HSE06 hybrid DFT run on HfSiC2 (Pmc21), -2.4% biaxial strain in the (001) plane finished: theoretical minimum direct energy gap = 1.007 eV, strain energy = 15.45 meV/atom, average in-plane normal stress (+ tensile, − compressive) = -7.812 GPa
DFT-LDA run on rhombohedral LiGeNO (No. 160) finished: theoretical minimum direct energy gap = 2.470 eV
r2SCAN meta-GGA run on rhombohedral H4PbNCl3 (No. 146) finished: theoretical minimum direct energy gap = 3.359 eV
PBEsol+D3(BJ) run on monoclinic ZnSiPSb (No. 9), (001) in-plane biaxial strain of -0.75% finished: theoretical minimum direct energy gap = 0.847 eV
DFT (PBEsol) run on monoclinic CuAg2C3N3S3 (No. 8), (001) in-plane biaxial strain of +2.4% finished: theoretical minimum direct energy gap = 2.172 eV
revPBE0 run on trigonal CaMg2Sb2 (No. 164) finished: theoretical minimum direct energy gap = 2.724 eV
GW (G0W0@PBE) run on tetragonal ordered Sc0.5Al0.5N (No. 123), (001) in-plane biaxial strain of +3.6% finished: theoretical minimum direct energy gap = 1.772 eV
DFT (PBEsol) run on rhombohedral ordered Hg0.25Zn0.75Se (No. 160), lattice fixed to that of HgZn3S4 finished: theoretical minimum direct energy gap = 0.537 eV
PBE0-1/3+SOC run on CsKGe2F6 (Pm) finished: theoretical minimum direct energy gap = 6.276 eV
BEEF-vdW run on orthorhombic ScGeNO2 (No. 74) finished: theoretical minimum direct energy gap = 0.969 eV
HSE06 hybrid DFT run on tetragonal Ra2AuInO4 (No. 123) finished: theoretical minimum direct energy gap = 2.958 eV
HSE06+D3(BJ) run on rhombohedral InS (indium monosulfide) (No. 166) finished: theoretical minimum direct energy gap = 1.642 eV; vs experiment: InS (Pnnm): smallest direct gap = 2.45 eV (single crystal, 290 K, electroreflectance)
HSE06 hybrid DFT run on hexagonal ScAgO2 (No. 194), (0001) in-plane biaxial strain of +1% finished: theoretical minimum direct energy gap = 3.809 eV
DFT-LDA run on trigonal Ga5AlP3As3 (No. 156) finished: theoretical minimum direct energy gap = 0.776 eV
Hartree-Fock run on rhombohedral ordered Ga0.75Al0.25As0.5Sb0.5 (No. 160), [1-100] axis strained uniaxially by +2% finished: theoretical minimum direct energy gap = 5.420 eV
CAM-B3LYP run on tetragonal AuIn2SbTe2 (No. 119) finished: theoretical minimum direct energy gap = 2.082 eV
HISS run on rhombohedral ordered Mg0.25Cd0.75S0.5Se0.5 (No. 160), at p = 4.5 GPa finished: theoretical minimum direct energy gap = 2.339 eV
HISS run on mohite (dicopper tin trisulfide), at p = 6 GPa finished: theoretical minimum direct energy gap = 1.537 eV
HSE06+D3(BJ) run on Sb2Se2Te (R3m), +0.5% uniaxial strain along [0001] finished: theoretical minimum direct energy gap = 0.462 eV
evGW@r2SCAN run on monoclinic InB3N4 (No. 8) finished: theoretical minimum direct energy gap = 1.912 eV
HSE06 hybrid DFT run on tetragonal Pb2GeS2Se (No. 139), lattice fixed to that of Pb2SnS2Se finished: theoretical minimum direct energy gap = 1.053 eV
HSE06 hybrid DFT run on trigonal Ba5V4O15 (No. 164) finished: theoretical minimum direct energy gap = 2.649 eV
HSE06 hybrid DFT run on tetragonal Pb2GeTe2F2 (No. 115) finished: theoretical minimum direct energy gap = 0.866 eV
rVV10 run on monoclinic YAlI4 (No. 12), lattice fixed to that of YGaI4 finished: theoretical minimum direct energy gap = 0.526 eV
DD-r2SCANH run on cubic NaRa2O6I (No. 225) finished: theoretical minimum direct energy gap = 5.617 eV
DFT-LDA run on 1T-tin(IV) selenide (No. 164), [0001] axis strained uniaxially by -1% finished: theoretical minimum direct energy gap = 0.824 eV; vs experiment: unstrained SnSe2 (CdI2 type (C6), P-3m1): smallest direct gap = 1.62 eV (direct transition, optical absorption)
HSE06 hybrid DFT run on Ag2Al2STeSe2 (C2), -1% biaxial strain in the (001) plane finished: theoretical minimum direct energy gap = 2.367 eV
DFT (PBEsol) run on tetragonal ordered MgS0.4Te0.6 (No. 119), +3.6% [110]/[001] shear strain finished: theoretical minimum direct energy gap = 2.182 eV
TASK run on ScTl2InCl6 (R3), -3% uniaxial strain along [1-100] finished: theoretical minimum direct energy gap = 3.376 eV
HSE06 hybrid DFT run on tetragonal BeZnGe2As4 (No. 82), +2.25% [100]/[001] shear strain finished: theoretical minimum direct energy gap = 1.487 eV, strain energy = 2.114 meV/atom, τ_shear = 1.420 GPa
HSE06 hybrid DFT run on orthorhombic ordered Ga0.5Al0.5BP2 (No. 38), (001) in-plane biaxial strain of -2% finished: theoretical minimum direct energy gap = 1.440 eV, strain energy = 9.414 meV/atom, average in-plane normal stress (+ tensile, − compressive) = -4.942 GPa
evGW0@r2SCAN run on monoclinic K2NaH2F (No. 8) finished: theoretical minimum direct energy gap = 6.829 eV